Ta2Mo2C3 (C2/m, monoclinic) by DFT-r2SCAN -> magnetic moment per atom 0.00 μ_B/atom
CsKCuPO4 (P2_12_12_1, orthorhombic) by DFT-r2SCAN -> volume per atom 17.1 Å³/atom
BaSiO3 (P2_12_12_1, orthorhombic) by DFT-HSE06 -> volume per atom 16.2 Å³/atom
Cr22VReO72 (Pm, monoclinic) by DFT-HSE06 -> theoretical band-gap energy (incl. SOC) 1.36 eV
Sr2Bi2O5 (Pnma) by DFT-HSE06 -> magnetic moment per atom 0.00 μ_B/atom
Mn2Co3Al (Cmmm, orthorhombic) by r2SCAN, from the Fermi surface -> average unscreened plasma frequency 3.28 eV
Sb2O5 (C2/c) by DFT-r2SCAN -> E_form -1.40 eV atom⁻¹ [expt.: formation enthalpy -971.9 kJ/mol (298 K)]
Si24O48(O2) (P4/mmm, tetragonal) by DFT-r2SCAN -> E_form -2.92 eV atom⁻¹
zinc-blende CdSe (F-43m, cubic) by HSEsol -> volume per atom 28.0 Å³/atom [expt.: CdSe (P63mc): volume 28.05 Å³/atom (diffraction)]
Zr6AlC4 (Cmcm, orthorhombic) by DFT-r2SCAN -> volume per atom 15.4 Å³/atom
KTl3MnV2TeO12 (P1) by DFT-r2SCAN -> maximum local magnetic moment 2.53 μ_B, μ_0M_s 0.00 T, energy of the lowest non-ferromagnetic order relative to the ferromagnetic state -2 meV per magnetic atom
Cs2TcO3F3 (P6_3mc, hexagonal) by r2SCAN+rVV10 -> E_form -2.36 eV atom⁻¹